Computed values

Crystal & Space group & System & Theory & Remark & Result & expt. \\
\hline
monoclinic SiC3 & C2 & - & r²SCAN & - & formation energy 0.93 eV atom⁻¹ & - \\
In2AlP3 & I-4m2 & - & PBEsol & - & calculated energy band gap 1.28 eV & - \\
monoclinic In4Al2N3P3 & Cm & - & PBE & - & formation energy -0.16 eV atom⁻¹ & - \\
CdI2-type palladium ditelluride & - & - & PBEsol & - & unit-cell edge length a 4.034 Å; length of lattice vector c 5.086 Å & a = 4.037, c = 5.132 Å (merenskyite) \\
monoclinic HfS3 (hafnium trisulfide) & P2_1/m & - & GLLB-SC & - & m_h* (harmonic average over directions) 0.712 m_0 & - \\
hexagonal ZnMgO2 & P-6m2 & F at the O position (next to 3 Mg and 2 Zn), 1 of 16 replaced & SevenNet-l3i5 (machine-learned potential) & - & substitutional energy 0.14 eV & - \\
NbWMo & Fmm2 & (010) surface, 11.3 Å film & PBEsol & - & mean nearest-neighbour (NN) spacing 2.704 Å; extent of the slab's atomic coordinates along the surface normal 9.070 Å; shortest nearest-neighbor distance 2.669 Å & - \\
orthorhombic RbAlO2 (rubidium aluminate) & Pna2_1 & - & PBE & - & B_0 62 GPa & - \\
orthorhombic Al3P2As & Imm2 & (100)-oriented surface, 3.9-Å-thick slab & PBE+D3 & - & electron affinity (EA) 3.73 eV & - \\
trigonal MoVN2 & P-3m1 & (10-10)-oriented surface, 7.2-Å-thick slab & LDA & doubtful: it includes the strain energy of another functional's geometry & surface energy per unit area 2.59 J m⁻² & - \\
cubic aluminum nitride & F-43m & (110)-oriented surface, 18.5-Å-thick slab & PBE & - & calculated energy band gap 2.87 eV & bulk AlN (zincblende, F-43m): band gap = 5.34 eV \\
rhombohedral Sn4As3 & R-3m & - & r²SCAN & doubtful & electronic density of states near the Fermi level (within about 0.2 eV) 0.323 states/eV per atom & - \\
CsNiCl3 & P63/mmc & - & HSE06 & - & calculated HOMO-LUMO gap 4.115 eV; largest on-site spin moment 1.649 Bohr magnetons & ordered moment = 0.9 μB (for Ni, neutron diffraction) \\
diamond cubic Si & Fd-3m & (001) surface, 10.9 Å film, hydrogen-capped & PBE & - & surface energy γ relative to the bulk crystal and gas-phase H2 0.470 J m⁻² & - \\
monoclinic ReMo2NbS8 & Pm & atomically thin sheet, number of layers: 1 & rev-vdW-DF2 & doubtful: it includes the strain energy of another functional's geometry & formation energy -1.00 eV atom⁻¹ & - \\
orthorhombic CdYRbAs2 & Cmc2_1 & - & PET-OMat-S (machine-learned potential) & without LO-TO splitting & top zone-centre optical mode 203 cm^-1 & - \\
rhombohedral Ge3Si3N8 & R-3m & - & B3LYP & - & calculated energy band gap 4.43 eV & - \\
rhombohedral Bi2MnTe4 & R-3m & atomically thin sheet, 2 ML & rev-vdW-DF2 & - & net spin moment 0.71 μB per atom & - \\
rhombohedral AlFeBi2O6 & R3 & Ge at the Al position, 1 of 4 replaced & PBE+U & - & calculated largest gap near E_F 1.472 eV; calculated HOMO-LUMO gap 0.000 eV & - \\
matlockite-type BaFCl & P4/nmm & neutral Cl vacancy, 24-atom cell & PBEsol & - & M_tot per cell 1 Bohr magnetons; largest on-site spin moment 0.016 Bohr magnetons & - \\
monoclinic MoW2S3Se3 & Cm & atomically thin sheet, 2 ML & vdW-DF2 & - & energy of cleavage 0.31 J m⁻² & - \\
ε-FeSi-type nickel monosilicide & - & (001)-oriented surface, 8.9-Å-thick slab & LDA & - & WF 4.84 eV & NiSi (Pnma): work function = 4.84 eV \\
monoclinic Pt2SSe3 & P2/m & - & PBE+D3(BJ) & - & average bond length from S to its 3 closest atoms 2.423 Å & - \\
HfTiO4 & Pc & neutral O vacancy (next to 2 Hf and 2 Ti), 24-atom cell, from the pure elements & SevenNet-0 (machine-learned potential) & doubtful: it relaxed to a cell whose proportions differ from the given one's by over 8% & defect formation enthalpy ΔH_f 5.87 eV & - \\